Simulation summary

1. tetragonal FeS (P4/nmm): r²SCAN+rVV10 D(E) averaged from about 0.4 eV below to about 0.4 eV above EF 0.539 states/eV per atom
2. cubic PbZrBa2O6 (Fm-3m), Ca_{Ba} center, 1 in 8: DFT-PBEsol a-axis lattice constant 8.428 Å, ⟨dNN⟩ (dopant site, 12-fold coordination) 2.942 Å, volume change per atom -0.717 %
3. hexagonal PdTe, In_{Pd} center, 1 in 16: DFT-PBEsol D(E) averaged from about 0.4 eV below to about 0.4 eV above EF 0.510 states/eV per atom
4. Sn2Ge2H, 2D sheet, with Cl for the outermost H: r²SCAN+rVV10 (remark: doubtful: the gap is so narrow that the bands may be crossed or inverted) theoretical Eg^dir 0.119 eV
5. GeTiO4 (Cmmm): SevenNet-0 (machine-learned potential) mean atomic volume 10.3 Å^3/atom
6. monoclinic NiPdGeSi(010) (P21/m), 5.2 Å film: DFT-PBE ⟨dNN⟩ 2.312 Å, slab thickness between the outermost nuclei 3.405 Å, minimum atomic pair distance r_min 2.231 Å
7. TiGeSi (C2/c), (001) surface, 6.5 Å film: PW91 (remark: doubtful: it includes the strain energy of another functional's geometry) surface energy 1.68 J/m²
8. orthorhombic ordered Sn0.5Si0.5O2(010) (Cmmm), 13.0 Å film: DFT-PBEsol (remark: doubtful: it includes the strain energy of another functional's geometry) surface energy 1.25 J/m²
9. orthorhombic ordered TaW0.5Mo0.5P2 (Amm2), Te_{P} center (next to 1 Mo, 4 Ta and 1 W), 1 in 12: DFT-PBE D(E) averaged from about 0.4 eV below to about 0.4 eV above EF 0.351 states/eV per atom
10. tetragonal AlGa2P3(100) (I-4m2), 3.9 Å film: DFT-PBEsol ionisation energy 5.73 eV
11. Sc2Hf5ZrN2 (Amm2): DFT-PBEsol enthalpy of mixing ΔH_mix from the Cmcm end members ScZr3N and ScHf3N -7.568 meV atom⁻¹
12. rhombohedral GaS (R-3m), 2D sheet, 1 layer: PBE+D3(BJ) electron affinity χ 3.84 eV
13. orthorhombic VTaH(010) (Fdd2), 9.1 Å film: DFT-PBE surface energy 1.88 J/m²
14. SiGe (Pmma): PET-OMat-S (machine-learned potential) formation enthalpy 0.02 eV/atom
15. rhombohedral Sc2ZnO4 (R3m): MACE-MPA-0 (machine-learned potential) bulk modulus B0 151 GPa
16. α-GeSe (Pnma), sheet, 4 layers: HSE06@PBE theoretical energy band gap 1.32 eV; vs experiment: GeSe (Pnma): band gap = 1.26 eV (nanostructure, 4 layers, diffuse reflectance)